* CaFeOS (Cmc21), -0.5% biaxial strain in the (001) plane: DFT (PBE) net magnetic moment μ 0.00 Bohr magnetons per atom
* monoclinic Co₂PtNiGe₈ (C2/m), +1.6% biaxial strain in the (001) plane: DFT-LDA average DOS within approximately ±0.4 eV of the Fermi level 0.363 states/eV per atom
* CsPbCl2Br (P4/mmm), -3% uniaxial strain along [100], other dimensions held: DFT (PBEsol) (remark: without LO-TO splitting) highest Γ-point phonon frequency 178 cm⁻¹
* LaYCr2O6 (P4/mmm): SevenNet-0 (machine-learned potential) (remark: not the ground state) V/N 11.8 Å^3/atom
* SnPtS₂Se₂, atomically thin sheet, +2% uniaxial strain in its plane, at right angles to a shortest lattice vector: rev-vdW-DF2 (remark: doubtful) IP 5.53 eV
* monoclinic MgNiO₂ (C2/m): r2SCAN meta-GGA (remark: not the ground state) net magnetic moment μ 0.00 Bohr magnetons per atom
* cubic MgGeFe₄O₈ (F-43m), spins alternating (001) planes: DFT (PBEsol) average DOS within approximately ±0.4 eV of the Fermi level 0.661 states/eV per atom, maximum spin magnetic moment on a single atom 3.393 μ_B, ΔE relative to the FM-initialized calculation 8.05 meV per Fe atom
* trigonal CdZn₃S₄ (P3m1): r2SCAN meta-GGA minimum optical phonon frequency ω_min at the Γ point (imaginary modes negative) 41.32 cm⁻¹
* orthorhombic SnSiO₄ (Pmn2₁), -0.75% biaxial strain in the (100) plane: PET-MAD-S 1.6 (machine-learned potential) V/N 9.8 Å^3/atom
* CaZn3S4 (Amm2): DFT (PBE) enthalpy of formation -0.99 eV/atom
* S (P3121), +1.5% biaxial strain in the (0001) plane: PBE+D3(BJ) V/N 24.5 Å^3/atom [observed: unstrained S (Fddd): volume 25.76 Å³/atom (298 K, diffraction)]
* monoclinic LaCuSTe (P2₁/c), -0.75% biaxial strain in the (010) plane: r2SCAN meta-GGA a-axis lattice constant 6.461 angstrom, unit cell dimension b 7.824 angstrom, lattice parameter c 7.455 angstrom, ρ 6.404 g cm⁻³, average nearest-neighbor distance 2.524 angstrom, d_min(La–first shell) 2.876 angstrom [observed: LaCuSTe (P21/c): a = 6.495, b = 7.769, c = 7.466 Å (153 K, X-ray diffraction, on the paper's own axes)]
* orthorhombic Cd₂Hg₂ZnSe₅ (Imm2): SCAN (remark: doubtful: the gap is so narrow that the bands may be inverted) me* 0.03 m₀
* tetragonal Pb₂InNbO₆ (P4/mmm): DFT-LDA enthalpy of formation -2.02 eV/atom
* ZrTiO4 (Pmn21): DFT (PBE) calculated minimum direct energy gap 3.274 eV [observed: ZrTiO4 (alloy, Pbcn): band gap 3.65 eV (diffuse reflectance at room temperature)]
* monoclinic Na₈Ti₃SnO₁₂ (C2): DFT (PBEsol) d_min(Na–first shell) 2.229 angstrom, longest Na–neighbour distance in the first coordination sphere 2.566 angstrom
* orthorhombic MoMnPb₂Sn₂ (C222): DFT (PBE) net magnetic moment μ 0.17 Bohr magnetons per atom
* monoclinic Hf₂TiTaN₄ (P2/m): MACE-MPA-0 (machine-learned potential) (remark: without LO-TO splitting) highest Γ-point phonon frequency 506 cm⁻¹
* trigonal ZrPtS₂Se₂ (P3m1): DFT (PBE) (remark: doubtful: it includes the strain energy of another functional's geometry) enthalpy of formation -0.99 eV/atom
* monoclinic AgCrS₂ (C2/m), +2.4% biaxial strain in the (001) plane: DFT (PBEsol) a-axis lattice constant 15.12 angstrom, unit cell dimension b 3.516 angstrom, lattice parameter c 5.647 angstrom, ρ 5.062 g cm⁻³, average nearest-neighbor distance 2.364 angstrom, d_min(S–first shell) 2.357 angstrom
* monoclinic Sc₄YInN₆ (Pm): HSE06+D3(BJ)-ATM calculated energy gap 1.56 eV
* monoclinic SrNb₂C₂ (P2/m), +1% biaxial strain in the (010) plane: r2SCAN meta-GGA average DOS within approximately ±0.2 eV of the Fermi level 0.511 states/eV per atom, energy difference ΔE with respect to the unstrained lattice 3.328 meV/atom, mean in-plane stress (negative in compression) 2.855 GPa
* trigonal Ag₂PbTiO₄ (P-3m1), at 4 GPa: DFT-LDA net magnetic moment μ 0.08 Bohr magnetons per atom
* hexagonal CsLaTi₂S₆ (P-6m2): DFT-LDA calculated energy gap 0.00 eV
* Cd2HgS2Se (P3m1): GW (G₀W₀@PBE) calculated minimum direct energy gap 0.652 eV
* monoclinic TaNi₃GeSi₃ (Pm), +1.5% biaxial strain in the (001) plane: DFT-LDA average DOS within approximately ±0.2 eV of the Fermi level 0.436 states/eV per atom
* trigonal TiMoS₃Se (P3m1), -0.5% uniaxial strain along [11-20]: DFT-LDA V/N 18.0 Å^3/atom
* pyrite-type GeO₂: HSE06 hybrid DFT calculated energy gap 2.89 eV [observed: GeO2 (rutile, P42/mnm): optical gap 5.35 eV (direct-allowed transition)]
* Mg3ZnO4 (Cmmm), -1.2% biaxial strain in the (001) plane: DFT (PBEsol) (remark: without LO-TO splitting) highest Γ-point phonon frequency 570 cm⁻¹
* Cr3Si-type Nb₃Al, -0.5% uniaxial strain along [110]: PET-OMat-S (machine-learned potential) energy difference ΔE with respect to the unstrained lattice 0.033 meV/atom, stress along the uniaxial loading direction (positive for tension) -0.299 GPa
* NiO, atomically thin sheet, +1% biaxial strain in its plane: DFT (PBE) minimum optical phonon frequency ω_min at the Γ point (imaginary modes negative) 255.9 cm⁻¹
* orthorhombic CaF₂ (Pmc2₁): DFT (PBE) structural energy difference relative to the Pnma form 129.9 meV/atom